Fr2SnAs2 in Ibam
functional: DFT (r2SCAN)
theoretical density: 5.63 g/cm3
E<sub>hull</sub> (compound itself excluded from the hull): -66 meV/atom

Mn<sub>5</sub>FeSi<sub>2</sub> in P-4m2, #115
functional: DFT (r2SCAN)
largest atomic magnetic moment: 3.31 Bohr magnetons
μ_0M_s: 0.18 T
abs((N_↑ − N_↓)/(N_↑ + N_↓)) at E<sub>F</sub>: 41 %
magnetic energy difference ΔE = E<sub>other</sub> − E<sub>FM</sub> (lowest-energy other order): -160 meV per magnetic atom

LiCrMoCl<sub>7</sub> in Pc, #7
functional: DFT (r2SCAN)
calculated E<sub>g</sub> (direct): 1.53 eV

AlB2-type MnB<sub>2</sub> in P6/mmm, #191
functional: DFT (PBE)
largest atomic magnetic moment: 2.22 Bohr magnetons
μ_0M_s: 0.00 T
abs((N_↑ − N_↓)/(N_↑ + N_↓)) at E<sub>F</sub>: 0.0 %
magnetic energy difference ΔE = E<sub>other</sub> − E<sub>FM</sub> (lowest-energy other order): -64 meV per magnetic atom
measured: ordered moment 2.6 μB (for Mn, 77 K), saturation moment per atom 0.0833 μB (AlB2 type, bulk magnetic measurements)

Rb<sub>2</sub>NiP<sub>2</sub> in Cmcm, #63
functional: HSE06 with spin-orbit coupling
calculated band gap: 1.90 eV

AgIO<sub>3</sub> in C2, #5
functional: DFT (PBEsol)
ΔH<sub>f</sub>: -0.26 eV/atom
measured: AgIO3 (Pca21): formation enthalpy -42.02 kcal/mol, or -0.3644 eV/atom (298 K)

NaSbSe<sub>2</sub> in Cc, #9
functional: DFT (r2SCAN)
theoretical density: 4.44 g/cm3
E<sub>hull</sub> (compound itself excluded from the hull): 12 meV/atom
energy of cohesion: 2.91 eV/atom
measured: NaSbSe2 (β, NaCl type, high-temperature modification, Fm-3m): density 4.68 g/cm³ (directly measured, not X-ray density)

BOF in Pmn2<sub>1</sub>, #31
functional: r2SCAN+D4
calculated E<sub>g</sub> (freestanding monolayer): 9.91 eV

B4LuV in Cmmm
functional: DFT (r2SCAN)
ΔH<sub>f</sub>: -0.80 eV/atom

S<sub>3</sub>O<sub>4</sub>F<sub>6</sub> in P1, #1
functional: r2SCAN+D4
theoretical density: 2.36 g/cm3

K<sub>2</sub>Cu<sub>3</sub>(AsO<sub>4</sub>)<sub>3</sub> in I-4, #82
functional: DFT (r2SCAN)
theoretical density: 3.74 g/cm3
E<sub>hull</sub> (compound itself excluded from the hull): 77 meV/atom
energy of cohesion: 4.04 eV/atom
density of states at the Fermi level: 0.52 per eV per atom

PtBe in P2<sub>1</sub>3, #198
functional: DFT (PBE)
cell volume per atom: 12.0 Å³/atom

CaNiMn<sub>2</sub>O<sub>5</sub> in Pbcm, #57, double counting: following, kelvin: 600
functional: PBEsol+DMFT at 600 K
relative spectral weight of the magnetic ions at the poorer edge of that gap: 47 %

Ca2CdP2 in Cmc21
functional: hybrid DFT (HSE06)
ΔH<sub>f</sub>: -1.01 eV/atom

Cs<sub>2</sub>RbBiF<sub>6</sub> in R3, #146
functional: DFT (PBEsol)
magnetic moment: 0.00 μB/atom

Cs<sub>4</sub>Sr(O<sub>2</sub>)<sub>3</sub> in P-6m2, #187
functional: DFT (r2SCAN)
cell volume per atom: 28.1 Å³/atom

tetragonal Heusler Rh<sub>2</sub>CoSb
functional: DFT (PBE)
magnetic moment: 0.52 μB/atom
measured: saturation moment per atom 0.65 μB (tetragonal D0_22 Heusler, single crystal, 2 K, magnetometry)

ordered Ba<sub>0.5</sub>Sr<sub>0.5</sub>I<sub>2</sub> in P4/mmm, #123
functional: G0W0 with spin-orbit coupling
calculated band gap: 5.13 eV

FeCl<sub>2</sub>F in C2/c, #15
functional: r2SCAN+U
largest atomic magnetic moment: 3.86 Bohr magnetons
μ_0M_s: 0.00 T
magnetic energy difference ΔE = E<sub>other</sub> − E<sub>FM</sub> (lowest-energy other order): -160 meV per magnetic atom

Li2FeAuAs2 in P-4m2
functional: DFT (r2SCAN)
cell volume per atom: 17.3 Å³/atom

SmAgTe<sub>2</sub> in P-3m1, #164
functional: DFT (r2SCAN)
theoretical density: 7.17 g/cm3
E<sub>hull</sub> (compound itself excluded from the hull): 16 meV/atom

ZrICl in P21/m
functional: r2SCAN+rVV10
ΔH<sub>f</sub>: -1.47 eV/atom

TiNb<sub>2</sub>WC<sub>4</sub> in P3m1, #156
functional: DFT (r2SCAN)
theoretical density: 9.05 g/cm3
E<sub>hull</sub> (compound itself excluded from the hull): 54 meV/atom
energy of cohesion: 7.57 eV/atom
density of states at the Fermi level: 0.19 per eV per atom

LiBa<sub>2</sub>ScO<sub>4</sub> in P4/mmm, #123
functional: hybrid DFT (HSE06)
calculated E<sub>g</sub> (direct): 3.25 eV